DFT (LDA) gives Ba2ZrPbO6 (I4/m) (remark: doubtful: it includes the strain energy of another functional's geometry) a formation energy of -2.84 eV per atom. r2SCAN+rVV10 gives a nanosheet of MoReS3Se (Pm) (1 layer) (remark: doubtful: it includes the strain energy of another functional's geometry) a formation energy of -0.58 eV per atom. DFT-PBEsol gives SnSi (P63mc) a formation energy of 0.15 eV per atom. DFT-PBE predicts that CoNi3Si4 (P21/m) has a formation energy of -0.50 eV per atom. DFT-PBEsol predicts that LiInW2O6 (Fm-3m) has a formation energy of -1.86 eV per atom. PBE+D3(BJ) predicts that zinc-blende InP (F-43m) (remark: doubtful: it includes the strain energy of another functional's geometry) has a formation energy of -0.19 eV per atom. In the lab, it shows a formation enthalpy of -75 kJ/mol (298 K, thermochemical tables). AM05 gives TiPdGe (P-62m) (remark: doubtful: it includes the strain energy of another functional's geometry) a formation energy of -0.76 eV per atom. DFT-PBE gives Tl4Al4P4SbAs3 (P3m1) a formation energy of -0.08 eV per atom. DFT-PBEsol predicts that In3GaO6 (R32) has a formation energy of -1.72 eV per atom. PET-OMat-S (machine-learned potential) predicts that HfZrNi2Sn2 (R3m) has a formation energy of -0.66 eV per atom. DFT-PBE predicts that La3NbO7 (Cmcm) has a formation energy of -3.34 eV per atom. PBE+D2 predicts that SnGe2O6 (C2) (remark: doubtful: it includes the strain energy of another functional's geometry) has a formation energy of -1.50 eV per atom. revPBE gives Pt3NiSi4 (Pmc21) (remark: doubtful: it includes the strain energy of another functional's geometry) a formation energy of -0.60 eV per atom. SevenNet-l3i5 (machine-learned potential) predicts that MoAl2 (Cmmm) has a formation energy of -0.22 eV per atom. DFT-PBE gives AlGa2As2Sb (P1) a formation energy of -0.30 eV per atom. PW91 predicts that Mg2La12InPb (P1) has a formation energy of -0.15 eV per atom. DFT (LDA) predicts that Ba4SeS7 (P1) has a formation energy of -1.58 eV per atom. DFT-PBEsol gives CoCuAl (I4mm) a formation energy of -0.22 eV per atom. DFT (LDA) gives MgZnSn2O6 (R3) a formation energy of -2.10 eV per atom. SCAN predicts that rhombohedral K2Sn2O3 has a formation energy of -1.62 eV per atom. optB88-vdW gives C49 TiSi2 (Cmcm) (remark: doubtful: it includes the strain energy of another functional's geometry) a formation energy of -0.42 eV per atom. Experimentally, TiSi2 (Fddd) has a formation enthalpy of -170 kJ/mol (give or take 0.029, by high-temperature calorimetry). RPBE gives Sr2ZrTiO6 (P4mm) (remark: doubtful: it includes the strain energy of another functional's geometry) a formation energy of -2.99 eV per atom. DFT (LDA) predicts that a nanosheet of NbWS3Se (Cm) (1 layer) (remark: doubtful: it includes the strain energy of another functional's geometry) has a formation energy of -1.02 eV per atom. DFT-PBE predicts that Ta2NbMoC3 (Pm) (remark: doubtful: it includes the strain energy of another functional's geometry) has a formation energy of -0.46 eV per atom.